Computed values

orthorhombic O6Pb2Pt (Pnnm); HSE06; computed minimum direct band gap 1.17 eV
Sr3Ir(CN)3 (P63/m); r2SCAN; net spin moment 0.0 μ_B/atom
shirokshinite (K0.5Na0.5MgSi2O5F); PBEsol; net spin moment 0.0 μ_B/atom
monoclinic ClInTe (P2_1/c); HSE06; computed bandgap 2.5 eV
monoclinic AlO9V3 (C2/c), gap: HSE06; Meep, on r2SCAN+rVV10 with the gap of HSE06; mask-induced best-focus difference between two pitches 6.7 nm; contrast for dense lines and spaces on the mask 99.7 %
orthorhombic CNb3 (Pmmn); r2SCAN; spin polarization of the current (negative for minority spin) 0.00 %; min. plasma freq. over all directions 3.63 eV; maximum plasma frequency over all directions 4.14 eV; resistivity × mean free path (ρλ) 15.3 10⁻¹⁶ Ω m²; resistivity–mean free path product along the most favorable axis 13.5 10⁻¹⁶ Ω m²; worst-axis ρλ product 16.6 10⁻¹⁶ Ω m²
tetragonal GeO2Sc2 (I4/mmm); r2SCAN+rVV10, from the optical spectrum; Drude plasma energy ħω_p 5.44 eV
triclinic Ca2O7V2 (P-1); r2SCAN (remark: or more); electron effective mass in the heaviest direction 50 m_0
tetragonal Ni6SbSn2 (I4mm); r2SCAN+rVV10; bulk modulus K 133 GPa
triclinic ordered Na0.5Li0.5AsS2 (P1); r2SCAN+rVV10; atomic volume 21 Å^3/atom
NbCuGe (P4/nmm); r2SCAN; density ρ 8.61 g/cm^3; formation energy with respect to competing phases -7 meV/atom; cohesive energy (E_coh) 5.07 eV per atom; density of states at the Fermi level 0.18 per eV per atom
orthorhombic Ga5P3Se3 (Pmm2), temperature: 300, grain: 20; Boltzmann equation in PBEsol; directionally averaged lattice thermal conductivity κl at room temperature from the phonon BTE with PBEsol force constants 8.26 W/(m K); lattice thermal conductivity along the least conductive direction at room temperature (BTE, PBEsol) 5.58 W/(m K); ratio of highest to lowest directional lattice thermal conductivity at room temperature from the Boltzmann transport equation with PBEsol 2.28; average phonon linewidth-to-frequency ratio at room temperature from the Boltzmann transport equation with PBEsol 0.84 %; κC/(κP + κC) at room temperature (PBEsol phonon BTE) 0.98 %; PBEsol mean LTC in 20 nm grains at room temperature from Boltzmann transport theory 2.711 W/(m K)
monoclinic Ag2MgS3SeSi (001) surface (Cm); r2SCAN (remark: may be polar); surface energy γ 1.0 J/m^2
Hg2CdS3 (Cc); HSE06 with spin-orbit coupling; computed bandgap 0.9 eV
orthorhombic BiCuTe2 (Pnma); phonons at Γ and the response to a field (r2SCAN+rVV10); ε_static as supplied to AMSET 34.9; effective polar optical phonon energy 11 meV
monoclinic CaO8Se3 (C2/c); r2SCAN+rVV10; phonon mean free path at 50% cumulative lattice thermal conductivity at room temperature (BTE, r2SCAN) 20.1 nm; four-phonon contribution to the total scattering rate of heat-carrying phonons at room temperature (BTE, r2SCAN) 5.0 %
triclinic Fe4Li8O11 (P1); r2SCAN+U+rVV10, with HSE06's ε∞; highest zone-centre vibrational frequency including the LO shift 729 cm^-1
Li3CuF6 (R-3); HSE06; computed bandgap 4.1 eV
rock-salt SrO (Fm-3m); r2SCAN; ΔEf -3.0 eV per atom [lab value: formation enthalpy = -592 kJ/mol (NaCl type, 298 K)]
VSbO5 (C2/c); r2SCAN+U; atomic volume 14 Å^3/atom
monoclinic As3Sr (C2/m); r2SCAN; density ρ 5.08 g/cm^3; formation energy with respect to competing phases -40 meV/atom; cohesive energy (E_coh) 3.32 eV per atom; density of states at the Fermi level 0.05 per eV per atom
tetragonal BeCu2SnTe4 (I-42m); r2SCAN+rVV10; ΔEf -0.2 eV per atom
ZrSe2 (P-3m1); HSE06+D3; computed minimum direct band gap 1.56 eV; computed Eg (with SOC) 0.42 eV; density ρ 5.81 g/cm^3; formation energy with respect to competing phases -86 meV/atom [lab value: smallest direct gap = 1.61 eV, band gap = 1.2 eV, density = 5.47 g/cm³]
BaAlSi5O2N7 (P1); HSE06 (remark: without LO-TO splitting); ω_max(Γ) 1140 cm^-1
Zr3Ag4Zn2 (I4/mmm); r2SCAN; net spin moment 0.0 μ_B/atom
monticellite (CaMgO4Si); HSE06; computed bandgap 6.5 eV
trigonal IKO6Pb (P312); HSE06; computed bandgap 3.2 eV
monoclinic CrO9P3 (Cc); r2SCAN+U; computed bandgap 3.6 eV
orthorhombic Er3STl (101) surface (Pnma); r2SCAN; surface energy γ 1.1 J/m^2
hexagonal MgTi3 (P6_3/mmc); PBEsol; net spin moment 0.0 μ_B/atom
orthorhombic Ge6LaMn6 (Cmmm); r2SCAN; bulk modulus K 72 GPa
Ge2S3 (C2); r2SCAN+D4; atomic volume 25 Å^3/atom